{"compound": "wurtzite GaN", "space_group": "P63mc", "method": "vdW-DF-cx", "remark": "without LO-TO splitting", "highest Γ-point phonon frequency [cm^-1]": 660, "measured": "highest zone-centre phonon 692 cm⁻¹ (300 K, inelastic x-ray scattering)"}
{"compound": "ordered Sc0.6Al0.2Ga0.2N", "space_group": "Imm2", "system": "biaxially strained by +0.75% in the (010) plane", "method": "MACE-MPA-0 (machine-learned potential)", "volume per atom [Å3/atom]": 10.7}